{"compound": "InGaO2", "system": "freestanding sheet, 2L, θ = 180°, O atop O", "method": "PBE+D3(BJ)", "remark": "doubtful: the gap is so narrow that the bands may be crossed or inverted", "calculated band gap [eV]": 0.13}
{"compound": "WVSeSTe2", "space_group": "P3m1", "system": "periodic 1/1 multilayer", "method": "vdW-DF-C09", "heat of formation [eV/atom]": -0.48}
{"compound": "SrMg2N2", "space_group": "P-3m1", "method": "DFT-PBE", "a-axis length [angstrom]": 3.639, "length of lattice vector c [angstrom]": 6.392, "theoretical density [g/cc]": 3.720, "average nearest-neighbor distance ⟨dNN⟩ [angstrom]": 2.293, "average distance d_avg from Mg to the 4 nearest atoms [angstrom]": 2.196, "measured": "a = 3.622, c = 6.359 Å"}
{"compound": "CdCl2 (cadmium(II) chloride)", "system": "freestanding sheet, 2L, θ = 0°, Cl aligned over a deeper Cl atom", "method": "DFT-HSE06", "calculated lowest direct bandgap [eV]": 5.171}